Task: estimate the PET-OMat-S (machine-learned potential) result for CsKIn2O2 (Cm, no. 8) (remark: without LO-TO splitting).
Answer: highest zone-center phonon frequency 362 cm-1

Task: estimate the HSE06 result for Ba3SrAg4Se6 (Cm).
Answer: energy of mixing from Ba2Ag2Se3 and Sr2Ag2Se3 in the C2/m structure -7.597 meV/atom

Q: What does HSEsol give for CaHfNb2B8 (Immm)?
A: The density of states within about 0.4 eV of the Fermi level is 0.132 states/eV per atom.

Q: What does PBEsol+SOC give for FrK2F3 (P-3m1, no. 164) (remark: doubtful: it includes the strain energy of another functional's geometry)?
A: The formation energy is -2.65 eV/atom.

Task: estimate the HSE06 result for Cu2AlBS4 (I-4, no. 82) ((001) biaxial strain, ε = +0.8%) (remark: without LO-TO splitting).
Answer: highest zone-center phonon frequency 636 cm-1

Q: What does HSE06 give for Zr3GeSn2 (P3m1)?
A: The formation energy is -0.14 eV/atom.

Task: estimate the r2SCAN result for LiCoNiGe (F-43m, no. 216).
Answer: density 7.572 g/cm³, mean distance to the nearest neighbour 2.413 Å, mean distance from Co to its 8 nearest neighbours 2.413 Å and mean distance from Ni to its 8 nearest neighbours 2.413 Å

Task: estimate the PBEsol result for gallium monophosphide (GaP) (P-6m2, no. 187).
Answer: formation energy 0.08 eV/atom
Experimentally, GaP (zincblende, F-43m) has a formation enthalpy of -100.2 kJ/mol, or -0.5193 eV/atom (298 K).

Task: estimate the HSEsol+SOC result for lithium iodide (LiI) (P63/mmc, no. 194).
Answer: volume 30.7 Å³/atom
Experiment gives LiI (Fm-3m) a volume of 27.00 Å³/atom (diffraction).

Task: estimate the M06 result for chalcopyrite NaPN2 (I-42d).
Answer: calculated band gap 7.31 eV

Q: What does r2SCAN+D3(BJ)-ATM give for TiHf2B6 (P6/mmm, no. 191)?
A: The density of states within about 0.2 eV of the Fermi level is 0.113 states/eV per atom.

Task: estimate the PBEsol result for BaMgAg2Al (I-4m2).
Answer: formation energy -0.22 eV/atom

Task: estimate the r2SCAN result for Ca3MgCu2 (P4/mmm, no. 123) ((100) biaxial strain, ε = -0.5%).
Answer: calculated band gap 0.00 eV

Task: estimate the HSE06 result for BeZn4S2Se3 (R3m, no. 160).
Answer: formation energy -0.88 eV/atom

Q: What does MACE-MPA-0 (machine-learned potential) give for CuInPd (P21/m, no. 11) (remark: without LO-TO splitting)?
A: The highest zone-center phonon frequency is 184 cm-1.

Q: What does PET-OMAD-S (machine-learned potential) give for cadmium silicon diphosphide (CdSiP2) (I-42d, no. 122) (+0.5% [100] uniaxial strain) (remark: without LO-TO splitting)?
A: The highest zone-center phonon frequency is 472 cm-1.

Q: What does r2SCAN give for strontium orthogermanate (Sr2GeO4) (I4/mmm, no. 139) ((001) biaxial strain, ε = +2%)?
A: The lattice constant a is 3.912 Å, the lattice constant c is 12.19 Å, the density is 5.554 g/cm³, the mean distance to the nearest neighbour is 2.069 Å, the shortest distance from Ge to its first shell of neighbours is 1.874 Å and the longest distance from Ge to its first shell of neighbours is 1.956 Å.

Task: estimate the CHGNet 0.3.0 (machine-learned potential) result for aluminum orthoarsenate (AlAsO4) (I-4, no. 82) ((001) biaxial strain, ε = +2%).
Answer: energy relative to the unstrained cell 1.368 meV/atom and mean in-plane stress, positive in tension 0.677 GPa

Task: estimate the HSE06 result for V6CN2 (P312, no. 149) (remark: without LO-TO splitting).
Answer: highest zone-center phonon frequency 738 cm-1

Q: What does HSE06 give for CuCdAs (P63mc, no. 186) (in the unit cell of CuZnAs)?
A: The lowest optical phonon at the zone centre (negative if imaginary) is -30.07 cm⁻¹.

Task: estimate the r2SCAN result for WNb4 (P-1).
Answer: volume 17.5 Å³/atom

Task: estimate the PBEsol result for MgHgZn2S4 (P-4m2, no. 115).
Answer: lowest optical phonon at the zone centre (negative if imaginary) 35.40 cm⁻¹

Q: What does HSE06 give for Ga5AlPAs5 (P3m1) (remark: doubtful: it includes the strain energy of another functional's geometry)?
A: The formation energy is -0.49 eV/atom.

Task: estimate the HSE06 result for Li2Al2Se3Te (C2, no. 5).
Answer: calculated band gap 3.52 eV